GGA-PBEsol gives ilmenite-type MnNiO3 (R-3) (-2% biaxial strain in the (0001) plane) a computed band gap of 0.80 eV. In the lab, MnNiO3 (rhombohedral, R-3) shows a band gap of 2.2 eV (nanostructure, UV-visible absorption).